r2SCAN+D3(BJ) gives rhombohedral Ca₂AuO₂Br (#166) (-3% biaxial strain in the (0001) plane) a calculated band gap of 3.37 eV.
evGW@r2SCAN predicts that cubic LiHfPtIn (#216) has a calculated band gap of 1.56 eV.
DFT (PBEsol) gives L12 Ni₃Sn (#221) (-0.8% uniaxial strain along [001]) a calculated band gap of 0.00 eV. In the lab, unstrained Ni3Sn (P63/mmc) shows a band gap of 0 eV (a metal, no gap).
hybrid DFT (HSE06) gives SrLuPt2Ga2 (P-3m1) a calculated band gap of 0.00 eV.
DFT (LDA) gives tetragonal WRhPtNi (#119) a calculated band gap of 0.00 eV.
DD-r2SCANH predicts that Al4GaSb4As (Imm2) has a calculated band gap of 1.43 eV.
M05 predicts that orthorhombic MgSiN2 (Pna21) (+2.4% uniaxial strain along [100]) has a calculated band gap of 6.84 eV. Experimentally, unstrained MgSiN2 (Pna21) has a band gap of 5.6 eV (X-ray emission and absorption).
DFT (PBEsol) gives tetragonal K₄InBr₅ (#87) a calculated band gap of 2.82 eV.
r2SCAN+D3(BJ) predicts that alpha-V2O5 (Pmmn) (+3% biaxial strain in the (100) plane) has a calculated band gap of 2.31 eV. Experimentally, unstrained V2O5 (Pmmn) has a band gap of 2.3 eV.
hybrid DFT (HSE06) gives tetragonal Au₂AgAl (#123) a calculated band gap of 0.00 eV.
M08-SO predicts that cubic Sn₃As₄ (#215) has a calculated band gap of 2.33 eV.
optB88-vdW predicts that tetragonal Mg₃Zn₂Se₅ (#119) (+3% uniaxial strain along [110]) has a calculated band gap of 1.93 eV.
DFT (r2SCAN) predicts that cubic CsK₂Bi (#225) has a calculated band gap of 0.96 eV.
B3PW91 gives tetragonal CsHgF (#129) a calculated band gap of 1.79 eV.
HSE12+SOC gives rock-salt InN (Fm-3m) (+6.75% shear strain between [110] and [001]) a calculated band gap of 1.25 eV. As measured, unstrained InN (phase not stated) has a band gap of 0.7 eV (approximate, revised value).
evGW@r2SCAN gives tetragonal Li₂ZnPbO₄ (#121) a calculated band gap of 3.09 eV.